Computed values

At the RPBE level, Li7 O6 Sb1 (R3, no. 146) (shear strain of +1.2% between the [1-100] and [11-20] directions) shows an average electron effective mass of 0.67 mₑ. According to PET-OMat-S (machine-learned potential), W2Ta (P-3m1) has a lowest optical-branch frequency at the BZ center (negative for an imaginary mode) of 143.4 1/cm. At the vdW-DF level, a sheet of WMoS4 (+3% uniaxial strain in its plane, at right angles to a shortest lattice vector) shows an ionization energy of 5.8 eV. At the LDA level, Fe3 Rh1 (R-3m, no. 166) shows an average volume per atom of 12 Å³/atom. According to LDA, Sn2CGe (R3m) (+2% uniaxial strain along [1-100]) has an average volume per atom of 22 Å³/atom. At the PBE+D3 level, Rb3 Sb1 (Fm-3m, no. 225) (P = 2 GPa) shows a reciprocal of the direction-averaged inverse hole effective mass of 0.783 mₑ. At the PBE level, Zr2InC MAX phase shows an average volume per atom of 19 Å³/atom. At the AM05 level, Al4 Ni3 Pt1 (R3, no. 146) (+0.5% uniaxial deformation along [0001]) shows an electronic DOS in a window of about ±0.2 eV centered on the Fermi energy of 0.256 states/eV per atom. At the GFN1-xTB (tight binding) level, Ge1 Hf1 N8 Si4 (R3m, no. 160) ((10-10) plane strained biaxially by -1%) shows an average electron effective mass of 1.98 mₑ. At the PBE level, Hf2Ta3MoC6 (Cm) shows a length of lattice vector a of 13.92 Å, a cell length b of 3.193 Å, a unit cell dimension c of 6.373 Å, a volumetric mass density of 12.87 g/cm3, an average nearest-neighbor distance of 2.229 Å and a lattice angle β of the conventional cell of 103.4 deg. At the PBEsol level, In3GaP3Sb (Pm) (-1% uniaxial strain along [010]) shows a length of lattice vector a of 7.293 Å, a cell length b of 4.136 Å, a unit cell dimension c of 7.331 Å, a volumetric mass density of 5.014 g/cm3, an average nearest-neighbor distance of 2.498 Å and a shortest P–X distance (X in the first shell) of 2.408 Å. At the PBEsol level, Ag3 K1 Se2 (C2/m, no. 12) ((010) plane strained biaxially by +0.8%) shows an average volume per atom of 23 Å³/atom. As measured, unstrained Ag3 K1 Se2 (C2/m) has a volume of 23.98 Å³/atom (diffraction).